* cubic tin(II) selenide (P2_13): PBEsol bulk modulus 32 GPa [experimental value: SnSe (alpha-SnSe, GeS type, orthorhombic Pnma): bulk modulus = 31.1 GPa (synchrotron powder XRD in DAC)]
* Mg6MnS8 (Fm-3m): r2SCAN net moment 0.00 μB per atom